Calculated properties

crystal & symmetry & system & functional & result & experiment \\
\hline
InGa3N3As & Cm & +3% biaxial strain in the (010) plane, other dimensions held & r²SCAN & lowest optical phonon frequency at Γ (imaginary shown as negative) 79.63 cm⁻¹ & - \\
tetragonal MgO & P4_2/mnm, No. 136 & - & GGA-PBEsol & lowest optical phonon frequency at Γ (imaginary shown as negative) 103.5 cm⁻¹; lattice thermal conductivity at 300 K, averaged over x, y and z 71.03 W m⁻¹ K⁻¹; basal-plane (⊥ c) lattice thermal conductivity at T = 300 K 63.94 W m⁻¹ K⁻¹; phonon thermal conductivity along the c-axis at 300 K 85.19 W m⁻¹ K⁻¹; average κ_L at 300 K (isotopically pure) 76.78 W m⁻¹ K⁻¹ & MgO (Fm-3m): thermal conductivity = 60 W/(m K) (295 K), thermal conductivity = 37.7 W/(m K) (298 K); MgO (cubic, Fm-3m): thermal conductivity = 37.7 W/(m K) (311 K) \\